{"formula": "Sr2Ta2O7 (strontium tantalum oxide)", "sg": "No. 12", "xc": "r²SCAN", "remark": "doubtful", "orientationally averaged effective hole mass (harmonic average) [m₀]": 1.753}
{"formula": "half-Heusler NbFeBi", "sg": "No. 216", "xc": "GGA-PBEsol", "static dielectric constant ε_0": 46.2}
{"formula": "Rb2AuI (rubidium gold iodide)", "sg": "No. 166", "xc": "GAM", "remark": "without LO-TO splitting", "highest phonon wavenumber at q = 0 (without LO–TO splitting) [1/cm]": 80}
{"formula": "InNbO4 (indium niobium oxide)", "sg": "No. 119", "expt.": "InNbO4 (P2/c): volume = 11.96 Å³/atom (diffraction)", "xc": "optB86b-vdW", "V/N [Å³ per atom]": 14.3}
{"formula": "Tl2LiAgThO4", "sg": "Cm", "xc": "MACE-MPA-0 (machine-learned potential)", "V/N [Å³ per atom]": 22.9}
{"formula": "Mg3ZnSe4 (magnesium zinc selenide)", "sg": "No. 38", "xc": "vdW-DF2", "orientationally averaged effective hole mass (harmonic average) [m₀]": 0.386}
{"formula": "Y2O2S", "sg": "No. 194", "xc": "PET-OMat-S+D3(BJ) (machine-learned potential)", "V/N [Å³ per atom]": 16.3}
{"formula": "intermetallic Ba4ZnAl", "sg": "No. 123", "xc": "GGA-PBEsol", "bulk modulus [GPa]": 15}
{"formula": "In4B2N4AsP", "sg": "No. 8", "xc": "HSEsol", "calculated band gap [eV]": 0.35}
{"formula": "LiYSSe", "sg": "R3m", "xc": "GW (G0W0 from r2SCAN)", "calculated band gap [eV]": 3.15}
{"formula": "NaCaLuH6 (sodium calcium lutetium hydride)", "sg": "No. 174", "case": "at 10 gigapascals", "xc": "HSE", "cell length a [angstrom]": 5.453, "lattice constant c [angstrom]": 3.275, "mass per unit volume [g/cc]": 4.806, "mean NN distance [angstrom]": 2.107, "minimum distance from Na to its nearest neighbors [angstrom]": 2.093, "maximum distance from Na to its first-shell neighbors [angstrom]": 2.093}
{"formula": "Sn2Bi2TeS4", "sg": "No. 8", "xc": "GGA-PBEsol", "ΔE_f [eV per atom]": -0.36}
{"formula": "BaSr3Hf4O12 (barium strontium hafnium oxide)", "sg": "No. 123", "xc": "r²SCAN", "remark": "without LO-TO splitting", "highest phonon wavenumber at q = 0 (without LO–TO splitting) [1/cm]": 805}
{"formula": "PdNb2S4TeSe", "sg": "No. 8", "xc": "HSE06+D3(BJ)", "ΔE_f [eV per atom]": -0.93}
{"formula": "Ni2Ir", "sg": "P-6m2", "xc": "PET-OMat-S (machine-learned potential)", "ΔE_f [eV per atom]": 0.08}
{"formula": "HfTi2GeO8", "sg": "No. 65", "xc": "r²SCAN", "ΔE_f [eV per atom]": -3.08}
{"formula": "LaSc3N4", "sg": "P-43m", "xc": "GGA-PBEsol", "remark": "without LO-TO splitting", "highest phonon wavenumber at q = 0 (without LO–TO splitting) [1/cm]": 582}
{"formula": "CaZnOS", "sg": "No. 186", "case": "ε = +1.5% along [11-20], all other strain components zero", "xc": "r²SCAN", "remark": "without LO-TO splitting", "highest phonon wavenumber at q = 0 (without LO–TO splitting) [1/cm]": 613}
{"formula": "intermetallic YPt2Zn3", "sg": "No. 44", "xc": "r2SCAN+SOC", "D(E) averaged from about 0.2 eV below to about 0.2 eV above E_F [states/eV per atom]": 0.335}
{"formula": "GeSi7", "sg": "Cm", "case": "-2.4% biaxial strain in the (001) plane, other dimensions held", "xc": "LC-ωPBE", "remark": "without LO-TO splitting", "highest phonon wavenumber at q = 0 (without LO–TO splitting) [1/cm]": 589}
{"formula": "CaLa2GeN", "sg": "P4/mmm", "xc": "PET-MAD-S 1.6 (machine-learned potential)", "bulk modulus [GPa]": 74}
{"formula": "Cd2TiSe2S2", "sg": "No. 42", "xc": "PET-OMAD-S (machine-learned potential)", "remark": "without LO-TO splitting", "highest phonon wavenumber at q = 0 (without LO–TO splitting) [1/cm]": 418}
{"formula": "CaPdTe (calcium palladium telluride)", "sg": "No. 109", "xc": "PET-OMAD-S (machine-learned potential)", "remark": "without LO-TO splitting", "highest phonon wavenumber at q = 0 (without LO–TO splitting) [1/cm]": 221}
{"formula": "intermetallic BaSrPb", "sg": "No. 216", "xc": "GGA-PBEsol", "remark": "doubtful: the gap is so narrow that the bands may be crossed or inverted", "calculated minimum direct band gap [eV]": 0.230}
{"formula": "Cu2GeSSe2", "sg": "No. 36", "case": "+1.2% biaxial strain parallel to (010)", "xc": "GGA-PBEsol", "strain energy per atom [meV atom⁻¹]": 2.366, "⟨σ_∥⟩ (tension positive) [GPa]": 1.562}
{"formula": "Li8Po3Te", "sg": "Pm-3m", "xc": "r²SCAN", "static dielectric constant ε_0": 8.7}
{"formula": "intermetallic MgPt6Pd", "sg": "No. 225", "xc": "EAM (force field)", "lowest optical-branch frequency at the BZ center (negative for an imaginary mode) [1/cm]": 59.33}
{"formula": "intermetallic Mg4ZrAg", "sg": "No. 123", "xc": "GGA-PBEsol", "remark": "without LO-TO splitting", "highest phonon wavenumber at q = 0 (without LO–TO splitting) [1/cm]": 259}
{"formula": "In2GaAsBi2", "sg": "No. 44", "case": "using the In2GaAsSb2 cell parameters", "xc": "HSE", "calculated band gap [eV]": 0.00}
{"formula": "Sr6SnPbNF", "sg": "F-43m", "xc": "PBEsol+D3(BJ)", "V/N [Å³ per atom]": 26.5}
{"formula": "BaCuP", "sg": "P63/mmc", "xc": "GGA-PBEsol", "D(E) averaged from about 0.2 eV below to about 0.2 eV above E_F [states/eV per atom]": 0.193}
{"formula": "RbInO2 (rubidium indium oxide)", "sg": "No. 166", "case": "+3% strain applied along the [0001] axis", "xc": "GGA-PBEsol", "strain energy per atom [meV atom⁻¹]": 6.056, "uniaxial stress (tension positive) [GPa]": 4.501}